DFT results

| Crystal | Symmetry | System | Functional | Remark | Calculated minimum direct band gap [eV] | expt. |
|---|---|---|---|---|---|---|
| TlAg3Se2 | #12 | biaxially strained by -2.4% in the (001) plane | DFT (PBE) | - | 0.461 | - |
| Li2CaSiO4 | #121 | under 10 GPa pressure | SCAN | - | 7.144 | - |
| B2CS | #160 | biaxially strained by -2.4% in the (11-20) plane | revPBE | - | 2.770 | - |
| Sc2O3 | #167 | - | DFT (PBEsol) | - | 4.301 | Sc2O3 (Ia-3): band gap 5.9 eV (single crystal) |
| CdMg4O5 | #119 | biaxially strained by -0.8% in the (001) plane | DFT-LDA | - | 1.823 | - |
| Li2TaNbO6 | #146 | under uniaxial strain of -1% in the [0001] direction | HSE06@PBE | - | 5.528 | - |
| BiSbS3 | - | sheet, on the lattice of BiSbSe3 | DFT-LDA | - | 1.040 | - |
| MgTiO3 | #99 | under 15 GPa pressure | HSEsol | - | 4.822 | MgTiO3 (geikielite, R-3) at ambient pressure: band gap 3.7 eV |
| Tl3NbSe4 | #217 | fixed Tl3VSe4 cell | RPBE | - | 2.190 | - |
| BaSrZr2O6 | Amm2 | +2.4% uniaxial strain along [001] | hybrid DFT (HSE06) | - | 5.084 | - |
| ZrTiO4 | I-4m2 | +1% biaxial strain in the (001) plane | DFT (r2SCAN) | - | 3.052 | unstrained ZrTiO4 (alloy, Pbcn): band gap 3.65 eV (diffuse reflectance at room temperature) |
| Ga3AlN4 | #6 | biaxially strained by -3% in the (001) plane | DFT (PBE) | - | 2.584 | Ga3AlN4 (alloy, P63mc): band gap 3.95 eV (film, 106 nm, 300 K, spectroscopic ellipsometry) |
| Sb3InSe2Te4 | - | sheet | HSE06@PBE | - | 1.340 | - |
| ScYAl2O6 | P-3m1 | - | HSEsol | - | 5.893 | - |
| orthorhombic tridymite (SiO2) | #20 | - | GW (G0W0 from PBEsol) | - | 8.791 | SiO2 (P42/mnm): optical gap 8.75 eV (single crystal, 290 K, optical absorption threshold) |
| Lu2Pb2O7 | #12 | - | optB88-vdW | - | 1.200 | - |
| MgScAlO4 | R3m | +1.5% biaxial strain in the (0001) plane | PBE0 | - | 6.489 | - |
| W4SeS7 | R3m | - | vdW-DF-C09 | - | 1.637 | - |
| Al2AsP | #115 | +3% axial strain along [001] at fixed cross-section | PBE0@PBE | - | 2.849 | - |
| Al3P2As | #156 | biaxially strained by +0.75% in the (10-10) plane | GW (G0W0 from LDA) | - | 2.817 | - |
| KLaHf2O6 | #25 | - | PBE0@PBE | - | 6.472 | - |
| MgTiNi2Bi2 | #160 | under biaxial strain of +2% in the (0001) plane, other dimensions fixed | DFT-LDA | doubtful: the gap is so narrow that the bands may be crossed or inverted | 0.244 | - |
| GeSi2O6 | #21 | under uniaxial strain of +0.8% in the [100] direction | DFT (PBE) | - | 4.544 | - |
| Li2NbBiO6 | R-3 | +2.4% biaxial strain in the (0001) plane | DFT (PBEsol) | - | 1.615 | - |
| NaBiTi2O6 | P4/mmm | - | hybrid DFT (HSE06) | - | 3.834 | Bi0.5Na0.5TiO3 (rhombohedral perovskite, R3c): band gap 3.3 eV |
| PbAl2TiO6 | #155 | - | TPSS | - | 1.265 | - |
| GaSe | - | 2D sheet, +3% in-plane uniaxial strain perpendicular to the shortest lattice vector, other dimensions fixed | HSE06@PBE | - | 2.310 | - |
| Cd7S5Se2 | #160 | biaxially strained by -1.5% in the (0001) plane | DFT (PBE) | - | 0.502 | - |
| Pb3Se2Te | #15 | biaxially strained by -2.4% in the (100) plane | DFT (PBE) | - | 0.447 | - |
| BaSnP2O8 | #12 | -4.5% axial strain along [010] at fixed cross-section | vdW-DF-C09 | - | 3.699 | unstrained BaSnP2O8 (C2/m): optical gap 3.65 eV (UV absorption edge, UV-Vis absorption) |
| Pb2SSe | #59 | fixed Sn2SSe cell | DFT (PBEsol) | doubtful: the gap is so narrow that the bands may be crossed or inverted | 0.059 | unstrained PbS0.5Se0.5 (alloy, Fm-3m): band gap 0.33 eV (300 K) |
| Ga5AlN6 | R3 | - | HSE06@PBE | - | 3.333 | - |